Computed values

compound & symmetry & method & result & observed \\
\hline
Ta$_{2}$W$_{2}$O$_{11}$ & C2, no. 5 & DFT-r2SCAN & energy above the convex hull 111 meV/atom; crystal binding energy relative to isolated atoms 6.78 eV/atom; density 5.25 g cm⁻³; ΔE$_{f}$ with SOC -2.560 eV/atom & - \\
HgUCl$_{4}$ & C2/c, no. 15 & DFT-HSE06 & calculated band-gap energy 1.57 eV & - \\
ScZr$_{4}$N$_{4}$ & I4/m, no. 87 & DFT-r2SCAN & width of the hyperbolic frequency range 0.00 eV; average interband ε₂ between 800 and 2500 nm 37 & - \\
BiNiO$_{3}$ & R-3, no. 148 & DFT-HSE06 & calculated band-gap energy 0.00 eV & BiNiO3 (triclinic distorted perovskite, P-1): band gap = 1.1 eV (powder, soft X-ray emission and absorption) \\
YAg2Au8 & C2/m & DFT-r2SCAN & unscreened intraband plasma energy 4.92 eV; minimum unscreened plasma energy over polarizations 4.53 eV; localized surface plasmon resonance quality factor −ε$_{1}$/ε$_{2}$ at 633 nm 0.99; solar-weighted absorptance of an optically thick sample 31 %; T$_{lum}$ (film thickness 10 nm) 34 %; width of the hyperbolic frequency range 0.00 eV & - \\
CoNi4Ru & C2/m & DFT-r2SCAN & elastic shear modulus 101 GPa; E 262 GPa; Poisson's ratio 0.30; density 9.71 g cm⁻³; bulk modulus B 223 GPa; Ranganathan–Ostoja-Starzewski anisotropy index 1.4 & - \\
Fr2Se2O5 & Cm & r2SCAN+rVV10 shifted to the HSE06 gap & refractive index n for 589 nm light polarised almost normal to the a–b plane 1.73; index of refraction at 589 nm along a principal axis tilted 5° from a 1.83; n (E ∥ b, λ = 589 nm) 1.87 & - \\
Y$_{2}$CuGa & P4/mmm, no. 123 & DFT-r2SCAN & average interband ε₂ between 800 and 2500 nm 15 & - \\